DFT (PBEsol) predicts that Al2S3 [R-3c] has a Debye temperature (elastic) of 564.2 K.
DFT (LDA) gives Pb2CdS3 [P-3m1] a Debye temperature (elastic) of 229.9 K.
DFT (PBEsol) predicts that tetragonal GaBP2 [P-4m2, no. 115] has a Debye temperature (elastic) of 608.7 K.
DFT (PBEsol) predicts that orthorhombic TaVN2 [Pmm2, no. 25] has a Debye temperature (elastic) of 736.8 K.
DFT (PBEsol) gives RuCoGa2 [P4/mmm] a Debye temperature (elastic) of 449.4 K.
AM05 predicts that cubic K4HI3 [Pm-3m, no. 221] has a Debye temperature (elastic) of 143.4 K.
DFT (PBEsol) gives rhombohedral ordered In0.5Ga0.5N [R3m, no. 160] (ε_[0001] = +1.5%, uniaxial) a Debye temperature (elastic) of 458.9 K.
DFT (PBEsol) predicts that tetragonal Zr2CN [P4/mmm, no. 123] has a Debye temperature (elastic) of 726.6 K.
DFT (PBEsol) gives rhombohedral AlBN2 [R3m, no. 160] a Debye temperature (elastic) of 1070 K.
DFT (r2SCAN) gives trigonal AuCuSn2 [P-3m1, no. 164] a Debye temperature (elastic) of 218.2 K.
DFT (PBEsol) gives rhombohedral ordered Sc0.5In0.5N [R-3m, no. 166] a Debye temperature (elastic) of 594.5 K.
In experiments on SiO2 (α, P3121), the Debye temperature is 572 K (calorimetric, from low-temperature specific heat). DFT (PBEsol) gives monoclinic SiO2 (silicon dioxide) [Cc, no. 9] a Debye temperature (elastic) of 424.2 K.
DFT (PBEsol) gives CsCl-type CaPd [Pm-3m, no. 221] a Debye temperature (elastic) of 230.5 K.
DFT (PBEsol) predicts that gamma-CuTi-type ZrAg has a Debye temperature (elastic) of 310.1 K.
DFT (PBEsol) predicts that Al3AsSb2 [I-4m2] has a Debye temperature (elastic) of 307.4 K and a directionally averaged hole effective mass (harmonic mean) of 0.180 m₀.
DFT (PBEsol) gives tetragonal MgCd2Te3 [I-4m2, no. 119] a Debye temperature (elastic) of 165.5 K.
PET-OMAD-S (machine-learned potential) gives tetragonal Sn2Si [I41/amd, no. 141] a Debye temperature (elastic) of 229.7 K.
DFT (LDA) gives epsilon-titanium dihydride [I4/mmm, no. 139] (under 12 GPa pressure) a Debye temperature (elastic) of 551.4 K.
Experiment gives GeO2 (amorphous) a Debye temperature of 309 K (low-temperature limit). DFT (PBEsol) gives monoclinic GeO2 (germania) [Cc, no. 9] a Debye temperature (elastic) of 241.5 K.
DFT (PBEsol) predicts that tetragonal KAgCl2 (potassium dichloroargentate) [P4/mmm, no. 123] has a Debye temperature (elastic) of 202.3 K.
DFT (PBEsol) gives orthorhombic TiPt2 [Cmmm, no. 65] a Debye temperature (elastic) of 345.6 K.
PET-OMAD-S (machine-learned potential) gives hexagonal MgBe7 [P-6m2, no. 187] a Debye temperature (elastic) of 993.3 K.
When Pt (Fm-3m) is measured, the Debye temperature is 240 K (compiled low-temperature limit). DFT (r2SCAN) predicts that Pt [Fm-3m] has a Debye temperature (elastic) of 212.5 K.
DFT (PBEsol) gives NaGe2 [P-3m1] a Debye temperature (elastic) of 240.3 K.
DFT (PBEsol) gives trigonal CdZn2Se2Te [P3m1, no. 156] a Debye temperature (elastic) of 219.1 K.
DFT (PBEsol) predicts that MgZn2Se3 [I-4m2] has a Debye temperature (elastic) of 258.2 K.
As measured, ZnSe (F-43m) has a Debye temperature of 289 K (calorimetric, low-temperature heat capacity). DFT (PBEsol) predicts that orthorhombic ZnSe (zinc(II) selenide) [Cmc21, no. 36] has a Debye temperature (elastic) of 271.2 K.
DFT (r2SCAN) gives tetragonal HfZrCSi [P4/mmm, no. 123] a Debye temperature (elastic) of 459.2 K.
When TiB2 (P6/mmm) is measured, the Debye temperature is 820 K (calorimetric, low temperature, acoustic modes only convention, low-temperature heat capacity). DFT (PBEsol) predicts that AlB2-type titanium diboride [P6/mmm, no. 191] has a Debye temperature (elastic) of 1235 K.
DFT (PBEsol) gives orthorhombic PtSi [Pnma] a Debye temperature (elastic) of 335.8 K.
Measurements on TiB (Pnma) find a Debye temperature of 662 K (calorimetric, traces of TiB2, low-temperature specific heat). DFT (PBEsol) predicts that TiB [Pnma] has a Debye temperature (elastic) of 978.4 K.
DFT (PBEsol) predicts that CsCl-type CoGa has a Debye temperature (elastic) of 419.8 K.